DFT results

crystal  symmetry  theory  bulk modulus [GPa]  measured
Na3H6PO7  R3  MACE-MPA-0 (machine-learned potential)  43  -
orthorhombic As2Nb3P2Ta  Pmm2, orthorhombic  SevenNet-l3i5 (machine-learned potential)  185  -
Sc2Ru3Pd3C2  P-4m2  PET-OMat-S (machine-learned potential)  191  -
monoclinic Fe4MnNi11  Cm, monoclinic  MEAM (force field)  178  -
Rh  Fm-3m  PBE  259  bulk modulus = 269 GPa
trigonal HgMoNSb  P3m1, trigonal  MACE-MPA-0 (machine-learned potential)  40  -
tetragonal Al4CuPd  P4/mmm, tetragonal  PET-OMat-S (machine-learned potential)  99  -
cubic aluminum fluoride  -  PBE  124  AlF3 (R-3c): bulk modulus = 53.06 GPa (powder, 295 K, diamond-anvil X-ray diffraction)
cubic Bi3InN4  Pm-3m, cubic  LDA  151  -
L12 ScPd3  Pm-3m  PBEsol  169  -
tetragonal Al2RuTiW  I4mm, tetragonal  MACE-MPA-0 (machine-learned potential)  199  -
monoclinic MoN4W2Zr  P2/m, monoclinic  PET-OMAD-S (machine-learned potential)  327  -
cubic Nb (niobium)  Im-3m, cubic  PBE  168  bulk modulus = 169 GPa (bcc)
cubic Ag (silver)  Fm-3m, cubic  MACE-MPA-0 (machine-learned potential)  82  bulk modulus = 103 GPa (fcc, isothermal)
zinc-blende GeSn  -  PBEsol  52  -
rhombohedral As2K4Zn  R-3m, rhombohedral  PET-MAD-S 1.6 (machine-learned potential)  17  -
tetragonal Al2HfO6Sr  P4/mmm, tetragonal  MACE-MPA-0 (machine-learned potential)  184  -
CuPt-ordered AsIn2P  -  MACE-MPA-0 (machine-learned potential)  60  -
cubic potassium tantalate  -  PBEsol  204  bulk modulus = 235 GPa (cubic perovskite, adiabatic)
trigonal C6Si5Zr  P3m1, trigonal  SevenNet-0 (machine-learned potential)  201  -
monoclinic HfMoO4  Pc, monoclinic  MACE-MPA-0 (machine-learned potential)  212  -
monoclinic Ge2Si4Ta2Ti  C2, monoclinic  MACE-MPA-0 (machine-learned potential)  199  -
orthorhombic GeO4Si  Cmmm, orthorhombic  PET-MAD-S 1.6 (machine-learned potential)  267  -
B2 RuAl  Pm-3m  SevenNet-l3i5 (machine-learned potential)  208  bulk modulus = 208 GPa